Calculated properties

CsHF2 (cesium hydrogen fluoride), film, in (100) orientation,, ca. 9 Å thick, in the ordered crystal's own setting, outermost F sites occupied by Br by revPBE → calculated E_g (direct) 4.306 eV
SnHfO3 [R-3], free-standing 2D crystal, 2-layer by HSE06@PBE → calculated E_g (direct) 4.372 eV
As2Se3 (diarsenic triselenide) [P2_1/c] by HSEsol → calculated E_g (direct) 1.796 eV [measured: As2Se3 (phase not stated): smallest direct gap 2.0 eV (single crystal, 300 K, optical absorption)]
rhombohedral germanium(II) selenide, free-standing 2D crystal, 2-layer by HSE06 → calculated E_g (direct) 2.017 eV [measured: GeSe (Pnma): smallest direct gap 1.52 eV (nanostructure, 4 layers, diffuse reflectance)]
ZrSeTe [R3m], free-standing 2D crystal, 3-layer by rSCAN → calculated E_g (direct) 0.820 eV
ordered In0.5Al0.5N [R3m], (11-20) slab, slab thickness = 8.3 Å by HSE06@PBE → calculated E_g (direct) 1.893 eV [measured: In0.5Al0.5N (alloy, wurtzite, P63mc): optical gap 2.56 eV (film, sputtered on sapphire, degenerate n-type 10^20-10^21 cm-3, Burstein-Moss shifted)]
AlNbO4 (aluminum orthoniobate) [Cmmm] by PBE → calculated E_g (direct) 1.307 eV
rutile-type silicon(IV) oxide, (100) slab, slab thickness = 18.9 Å by LAK → calculated E_g (direct) 5.605 eV [measured: bulk SiO2 (P42/mnm): optical gap 8.75 eV (single crystal, 290 K, optical absorption threshold)]
WMoTe4 [C2/m], sheet, 2 layers by LDA → calculated E_g (direct) 1.006 eV
ordered Mg0.8Zn0.2O [C2/m], (110) slab, slab thickness = 8.5 Å by PBEsol → calculated E_g (direct) 1.766 eV
antifluorite dimagnesium silicide, (111) slab, slab thickness = 14.6 Å by RPBE → calculated E_g (direct) 1.265 eV [measured: bulk Mg2Si (Fm-3m): smallest direct gap 2.17 eV (roughly, at 77 K, by reflectivity)]
PbO (plumbous oxide) [P4/nmm], free-standing 2D crystal, 2-layer by LDA → calculated E_g (direct) 2.147 eV [measured: bulk PbO (P4/nmm): smallest direct gap 2.84 eV (300 K, optical absorption)]